AsSeTa (space group Pbcm)
functional: SevenNet-0 (machine-learned potential)
bulk modulus B: 106 GPa

AsGa5P2Sb2 (space group I-4m2)
functional: GAM
bulk modulus B: 53 GPa

Ag5Rb (space group P6/mmm)
functional: PET-MAD-S 1.6 (machine-learned potential)
bulk modulus B: 50 GPa

BaB2GeO6 (space group R-3)
functional: PET-OMat-S (machine-learned potential)
bulk modulus B: 110 GPa

ordered Si1.5Ge1.5N4 (space group R-3m)
functional: HISS+SOC
bulk modulus B: 319 GPa

AlPt2SrZn (space group I-4m2)
functional: HSE06
bulk modulus B: 94 GPa

AgLaYZn (space group F-43m)
functional: PET-OMat-S (machine-learned potential)
bulk modulus B: 55 GPa

Cu2MgSSeSiTe2 (space group Cm)
functional: PBEsol
bulk modulus B: 61 GPa

β-copper aluminum oxide
functional: r2SCAN
bulk modulus B: 119 GPa
observed: CuAlO2 (R-3m): bulk modulus 200 GPa (high-pressure X-ray diffraction)

MgSe2 (space group Pnnm)
functional: PET-OMAD-S (machine-learned potential)
bulk modulus B: 51 GPa

YGeS (space group P4/nmm)
functional: HISS
bulk modulus B: 89 GPa

MgS2SeZn2 (space group I-4m2)
functional: PBEsol
bulk modulus B: 67 GPa

Ti2CoGe (space group F-43m)
functional: PBEsol
bulk modulus B: 160 GPa

Al2InMn (space group I4/mmm)
functional: PET-OMat-S (machine-learned potential)
bulk modulus B: 97 GPa

Zr3MoPt2 (space group P4/mmm)
functional: PET-OMat-S (machine-learned potential)
bulk modulus B: 154 GPa

O6SiSnZn2 (space group R3)
functional: SevenNet-l3i5+D3(BJ) (machine-learned potential)
bulk modulus B: 207 GPa

Ba3SeO6 (space group R-3)
functional: MACE-MPA-0+D3(BJ) (machine-learned potential)
bulk modulus B: 95 GPa

Al2As3Ga (space group Immm)
functional: LDA
bulk modulus B: 88 GPa

CdZn2Zr (space group P4/mmm)
functional: PET-MAD-S 1.6 (machine-learned potential)
remark: doubtful: it relaxed to a cell whose proportions differ from the given one's by over 8%
bulk modulus B: 86 GPa

Y3ScC2 (space group R-3m)
functional: PET-MAD-S 1.6 (machine-learned potential)
bulk modulus B: 51 GPa

LuOPZn (space group R-3m)
functional: PET-OMat-S (machine-learned potential)
bulk modulus B: 106 GPa

ordered Zn0.8Hg0.2O (space group I4/m)
functional: LDA
bulk modulus B: 195 GPa

Ba4Br5P (space group Immm)
functional: PBEsol
bulk modulus B: 22 GPa

Pt6SnZr (space group Fm-3m)
functional: r2SCAN
bulk modulus B: 232 GPa

H2INaS (space group Pmma)
functional: PBEsol
bulk modulus B: 13 GPa

ZnZrTa (space group Cmme)
functional: PBEsol
bulk modulus B: 127 GPa

BaCd3Zn (space group I4mm)
functional: HSE06
bulk modulus B: 36 GPa

As5In6Sb (space group P-4m2)
functional: PBEsol
bulk modulus B: 53 GPa

RhTi2Zr (space group P4/mmm)
functional: PET-OMat-S (machine-learned potential)
bulk modulus B: 122 GPa

BrF2IPdRb2 (space group Pm)
functional: SevenNet-0 (machine-learned potential)
bulk modulus B: 12 GPa

In3ScTe6 (space group R3)
functional: PBEsol
bulk modulus B: 49 GPa

Co4Ta6TiV (space group Amm2)
functional: PBEsol
bulk modulus B: 226 GPa